According to HSE06, the (110) surface of BeHgS2 (space group I-42d) (5.8 Å film) has a specific surface energy of 0.4 J m-2.

At the HSE06 level, a gold substitutional on palladium in PdNi7 (space group Fm-3m) (1/4 substitution) (remark: doubtful: the average over energy may be far from the value at the Fermi level itself, and can even change the other way) shows a DOS spin polarization near EF of -43.48 %.

According to HSE06, Y3Sc3In2N8 (space group P2/m) has a calculated max. energy gap near EF of 1.821 eV and a calculated electronic gap between occupied and empty levels of 1.821 eV.

At the r2SCAN level, CaNi4Si6 (space group I-42m) shows a density of states within about 0.4 eV of the Fermi energy of 0.329 states/eV per atom.

According to r2SCAN, a gold substitutional on copper in CaCu2Ga3 (space group P6/mmm) (1/12 substitution) has a unit-cell edge length a of 5.333 Å, a c-axis lattice parameter of 4.083 Å, an avg. dopant–NN distance (6 neighbors) of 2.638 Å and a relative change in volume per atom of 1.395 %.

According to MACE-MPA-0 (machine-learned potential), AuAgCuIn3 (space group C2/m) (remark: without LO-TO splitting) has a highest Γ-point phonon frequency of 180 cm^-1.

At the LDA level, neutral interstitial hydrogen in Ca6MoO8 (space group Fm-3m) (supercell of 30 atoms) (remark: doubtful: the run may have ended in a false, metastable or unconverged electronic or spin state) shows a density of states within about 0.4 eV of the Fermi energy of 0.474 states/eV per atom, a total spin magnetic moment of the cell of 0.000 μ_B and a max. atomic spin moment ms of 0.000 μ_B.

At the PBEsol level, the (001) surface of AuAg3 (space group Cmcm) (4.7 Å film) shows a specific surface energy of 1.0 J m-2.

At the rVV10 level, a neutral platinum-on-titanium antisite defect (site 2 of 2) in ordered TiPtSe3.5Te0.5 (space group Pm) (supercell of 24 atoms) shows a density of states within about 0.4 eV of the Fermi energy of 0.377 states/eV per atom.

According to HSE06, a neutral selenium-on-sulfur antisite defect in ordered PbS0.5Se0.5 (space group P4/mmm) (supercell of 32 atoms) has a calculated max. energy gap near EF of 0.742 eV and a calculated electronic gap between occupied and empty levels of 0.742 eV. Measurements on undoped PbS0.5Se0.5 (alloy, Fm-3m) find a band gap of 0.33 eV (300 K).

According to r2SCAN, a tungsten substitutional on titanium in Ti2GaN MAX phase (1/16 substitution) has a density of states within about 0.4 eV of the Fermi energy of 0.416 states/eV per atom.

At the rev-vdW-DF2 level, TaMoS3Se (space group P-3m1) shows a density of states within about 0.4 eV of the Fermi energy of 0.331 states/eV per atom.

According to vdW-DF3-opt1, a neutral vacancy on the oxygen sublattice (site 1 of 5) in Zr2O (space group P312) (in the zirconium-rich limit, using a cell of 36 atoms) (remark: doubtful: it includes the strain energy of another functional's geometry) has a defect formation energy of -0.3 eV.

According to BLYP, a molybdenum substitutional on titanium (site 2 of 2) in La4Ti3O12 (space group R-3) (1/6 substitution) has a calculated max. energy gap near EF of 2.261 eV and a calculated electronic gap between occupied and empty levels of 0.000 eV. In experiments on La4Ti3O12 (R-3), the optical gap is 3.9 eV (at an unstated temperature, from a diffuse-reflectance Tauc plot, on a powder).

At the rev-vdW-DF2 level, a neutral palladium-on-indium antisite defect in SrPd2InSi (space group P4/nmm) (supercell of 30 atoms) shows a density of states within about 0.4 eV of the Fermi energy of 0.519 states/eV per atom.

At the PBEsol level, a (010)-oriented film of MgZrNi2 (around 10 Å in thickness, indices relative to the ordered structure's axes) shows a work function Φ of 3.8 eV.

At the HISS level, Mn4AlC2As (space group P-6m2) shows a calculated bandgap of 0.0 eV.

According to WC, Sb substituting for Bi (5-fold site) in AuSnBi2 (space group P4/nmm) (1 in 16) has a density of states within about 0.4 eV of the Fermi energy of 0.554 states/eV per atom.

According to r2SCAN, Mg2CdSe3 (space group Cc) has a unit-cell edge length a of 7.355 Å, a lattice parameter b of 12.74 Å and a c-axis lattice parameter of 7.360 Å.

According to GAM, RbCl2F (space group Cm) (remark: doubtful) has a harmonic average of the effective mass of holes over crystal directions of 4.311 m_0.

According to BLYP, an yttrium substitutional on platinum in Cr3Si-type Ti3Pt (dopant: Y, 12.5%) has a density of states within about 0.4 eV of the Fermi energy of 1.273 states/eV per atom.

At the HSE06 level, LaMn2GeSi (space group I4mm) shows a calculated bandgap of 0.0 eV.

According to DD-r2SCANH, Mg3CdZn2O6 (space group C222) has a calculated max. energy gap near EF of 4.472 eV and a calculated electronic gap between occupied and empty levels of 4.472 eV.

At the PBEsol level, a neutral vacancy on the molybdenum sublattice (3-fold site) in Ta3Mo3Al2C4 (space group P-3m1) (supercell of 48 atoms) shows a density of states within about 0.4 eV of the Fermi energy of 0.414 states/eV per atom.

According to r2SCAN, Sc2SiS (space group R-3m) has a unit-cell edge length a of 3.747 Å, a c-axis lattice parameter of 18.95 Å, a ρ_calc of 3.244 g/cm^3, a mean nearest-neighbour distance of 2.677 Å and a shortest interatomic distance of 2.676 Å.

At the r2SCAN level, the Y2IrNiAl (100) surface (space group Imm2) (t_film = 8.3 Å) shows a mean nearest-neighbour distance of 2.586 Å, a slab thickness between the outermost nuclei of 6.343 Å and a shortest interatomic distance of 2.428 Å.

At the HISS level, Ti6PdSb (space group Pm-3) shows a density of states within about 0.4 eV of the Fermi energy of 0.666 states/eV per atom.

At the v2-sregTM level, the (110) surface of MgLa2O4 (space group Cmce) (10.0 Å film) shows an electron affinity of 1.6 eV.

According to LDA, a sheet of TiF (space group R-3m) (2 layers) has a density of states within about 0.2 eV of the Fermi energy of 0.339 states/eV per atom.

According to r2SCAN, a neutral vacancy on the tantalum sublattice (site 3 of 3) in Ta3Mo (space group I4/mmm) (supercell of 32 atoms) has a density of states within about 0.4 eV of the Fermi energy of 1.028 states/eV per atom.

According to PBEsol, the Ca3MgIn (001) surface (space group Cmcm) (t_film = 5.4 Å) has a specific surface energy of 0.6 J m-2.

According to rSCAN, BaIr4Si4 (space group I4/m) has a density of states within about 0.4 eV of the Fermi energy of 0.258 states/eV per atom.